Simulation summary

[GW (G₀W₀@PBE)] ZrSiO₄ (zirconium orthosilicate) (F-43m): calculated smallest valence-to-conduction band gap at the same k-point = 6.969 eV
[PBEsol] PtCuAl₄ (Cmmm), at 6 gigapascals: calculated band-gap energy = 0.00 eV
[PBE] NiZnInAs (P3m1): min. optical phonon freq. at Γ (imag. as negative) = 101.8 cm⁻¹
[r²SCAN] TiVO₃ (R3c), biaxial ε∥ = -1%, (10-10) plane: volume per atom = 10.2 Å^3/atom
[PBEsol] D03 Cu3Al (Fm-3m), on the lattice of Ni3Al: calculated band-gap energy = 0.00 eV
[Tersoff (force field)] 4H-carborundum (P6₃mc), uniaxial strain ε = -1.6% along [0001]: volume per atom = 10.2 Å^3/atom [expt.: unstrained SiC (R3m): volume 10.33 Å³/atom (diffraction)]
[PET-OMat-S (machine-learned potential)] RuCo₂Ni₂Si₁₀ (R3m) (remark: without LO-TO splitting): highest optical phonon frequency at Γ = 386 cm⁻¹
[PBE] WCrO4 (Cmmm), +0.5% uniaxial strain along [001]: length of lattice vector a = 6.559 Å, lattice constant b = 6.790 Å, lattice constant c = 2.894 Å, volumetric mass density = 7.724 g/cm3, ⟨dNN⟩ = 1.958 Å, shortest O–neighbor distance in the first coordination shell = 1.929 Å
[HSE06@PBE] ordered Cd₀.₅Zn₀.₅S (P3m1): calculated smallest valence-to-conduction band gap at the same k-point = 2.421 eV
[PBEsol] AgLiO (P4/mmm) (remark: without LO-TO splitting): highest optical phonon frequency at Γ = 569 cm⁻¹
[PBE] W₂Mo₂S₇Se, freestanding sheet, both in-plane lattice constants changed by +2%: calculated band-gap energy = 1.25 eV
[PBEsol] NiAg₃ (Pm-3m) (remark: doubtful): DOS near EF (about ±0.2 eV) = 0.618 states/eV per atom
[PBE] Pd₃In₃Sn₂ (R3m), at 4 gigapascals: volume per atom = 21.3 Å^3/atom
[GFN1-xTB (tight binding)] zinc-blende aluminium arsenide (F-43m), biaxial ε∥ = -3%, (001) plane: min. optical phonon freq. at Γ (imag. as negative) = 350.8 cm⁻¹
[SCAN] HfSnS₂Se₂ (Pm) (remark: doubtful: it includes the strain energy of another functional's geometry): E_f = -0.96 eV/atom
[PBEsol] Hf4C3N (Cmmm), +1.5% uniaxial strain along [100]: length of lattice vector a = 6.575 Å, lattice constant b = 9.137 Å, lattice constant c = 3.226 Å, volumetric mass density = 13.09 g/cm3, ⟨dNN⟩ = 2.284 Å, shortest Hf–neighbor distance in the first coordination shell = 2.284 Å
[LDA] PbCuTe₂ (P4/mmm): DOS near EF (about ±0.2 eV) = 0.628 states/eV per atom
[rVV10] ScBN2 (C2/m): DOS near EF (about ±0.2 eV) = 0.127 states/eV per atom
[revPBE] Li₆O₂ClBr (P4/mmm): calculated band-gap energy = 4.73 eV
[PBE] ordered Hf₁.₅Zr₀.₅N (Amm2): length of lattice vector a = 3.266 Å, lattice constant b = 7.552 Å, lattice constant c = 7.621 Å, volumetric mass density = 11.57 g/cm3, ⟨dNN⟩ = 2.239 Å, shortest N–neighbor distance in the first coordination shell = 2.232 Å
[LDA] MnB₄ (manganese tetraboride) (Pnnm), ferromagnetic: magnetic moment per atom = 0.08 μB per atom
[PBEsol] BaPbZr₂O₆ (Amm2): volume per atom = 14.6 Å^3/atom
[PBEsol] ordered In₀.₅Al₀.₅N (P3m1), biaxial ε∥ = -0.8%, (0001) plane: strain along the (0001) plane normal = 0.456 %
[r²SCAN] fluorite-type cobalt disilicide (Fm-3m), uniaxially strained by +1% along [111], zero transverse strain: DOS near EF (about ±0.2 eV) = 0.323 states/eV per atom, mean Fermi speed = 7.858 10⁵ m/s, E_strain = 1.300 meV per atom, axial stress under uniaxial loading (tensile positive) = 3.214 GPa